NaCu$_2$O$_2$ [Pnma] by r2SCAN+rVV10 (remark: the magnetic order is undecided) => net magnetization 0.00 μB/atom
Mn$_2$TlAsTe [P4/mmm] by HSE => computed electronic band gap 1.02 eV
Cs4PdSn4 [P42/n] by r²SCAN => net magnetization 0.00 μB/atom
rubidium tetrafluoroborate [I4$_1$/amd], start: r²SCAN by GW (G0W0 from r2SCAN) => computed electronic band gap 13.07 eV
LiNi$_2$ScO$_4$ [Cmmm] by r²SCAN => computed minimum direct energy gap 2.32 eV
magnesium polonide [P6$_3$mc] by HSE06 with spin-orbit coupling => computed electronic band gap 1.10 eV
strontium germanate [Pm-3m] by r²SCAN => ρ$_{calc}$ 6.29 g/cm³, cohesive energy 5.28 eV/atom; vs experiment: SrGeO3 (triclinic, P-1): density 4.47 g/cm³ (direct density measurement)
K$_2$MnCrSe$_4$ [I-4] by GGA-PBE => net magnetization 0.88 μB/atom
potassium tetraiodozincate [P2$_1$] by r²SCAN => volume 43.5 A^3/atom
aluminium tantalate [I4$_1$md] by HSE => computed electronic band gap 4.35 eV
siderite (ferrous carbonate) [R-3c] by r²SCAN => degree of spin polarisation of a current flowing in the best direction 0.0 %, largest altermagnetic band splitting 0.00 eV, average altermagnetic spin splitting 0.000 eV, altermagnetic (AM) stabilisation energy ΔE = min(E$_{non}$-AM) − min(E$_{AM}$) -1.9 meV per magnetic atom
sodium cyanate [Pnma] by GGA-PBE => modulus of rigidity (G) 10.8 GPa, E 28 GPa
Rb$_3$KNa$_2$P$_2$ [P-4m2] by r2SCAN+rVV10 => net magnetization 0.00 μB/atom
1:2 ordered perovskite barium calcium niobate by HSE => computed electronic band gap 4.30 eV
lithium hydroxide [P4/nmm] by r²SCAN => net magnetization 0.00 μB/atom
CsFeO$_2$ [Ima2] by r2SCAN linear response, mean field => T_N^MFA (linear response) 1638 K
monoclinic Y2O3 [C2/m] by DD-RSH-CAM with spin-orbit coupling => computed DD-RSH-CAM direct–fundamental gap difference E$_g$,dir − E$_g$ 0.24 eV
Li$_2$Mg$_5$Pd$_7$In$_6$ [Pmmm] by the learned potential PET-MAD, at its own relaxed structure and not DFT's => equilibrium volume predicted by a machine-learned interatomic potential 17.32 A^3/atom, formation energy from geometry optimization with a machine learning interatomic potential alone -0.550 eV/atom, MLIP hull distance at the MLIP-optimized geometry 63 meV atom⁻¹
KAu$_3$Te$_2$ [P-3m1] by HSEsol => volume 32.1 A^3/atom
Cs$_4$TiTe$_4$ [P-42$_1$c] by GGA-PBE => volume 52.2 A^3/atom
Sr$_2$C$_2$S [C2/m] by r²SCAN => volume 22.7 A^3/atom
(P3N3Br6)(Br2) [P1] by r²SCAN => formation enthalpy -0.33 eV/atom
lead bismuth oxybromide [Cmcm] by HSE => computed electronic band gap 2.87 eV; vs experiment: PbBiO2Br (anti-ThCr2Si2 type): band gap 2.47 eV
BeTiN$_2$ [Pnma] by r2SCANh => formation enthalpy -1.46 eV/atom
SiBPO$_6$ [C2] by r²SCAN => net magnetization 0.00 μB/atom
TiCCl$_4$F$_4$ [P-1] by r2SCAN+D4 => volume 19.8 A^3/atom
LiMn$_2$CrO$_6$ [R3] by r2SCAN+U => formation enthalpy -2.09 eV/atom
BaSr$_3$S$_2$F$_4$ [Pm] by HSE => volume 21.8 A^3/atom
KBrF4 [I4/mcm] by r²SCAN => formation enthalpy -1.74 eV/atom; vs experiment: formation enthalpy -967.4 kJ/mol (quoted from Shagalov's 2010 dissertation)
CsCl-type ScCo by r²SCAN => formation enthalpy -0.29 eV/atom
Cs$_3$Mn$_2$Cl$_9$ [P1] by r2SCAN+U+rVV10 => ρ$_{calc}$ 3.45 g/cm³
anti-La2O3-type magnesium nitride by r²SCAN => formation enthalpy -0.79 eV/atom; vs experiment: Mg3N2 (cubic, Ia-3): formation enthalpy -461.5 kJ/mol (298 K)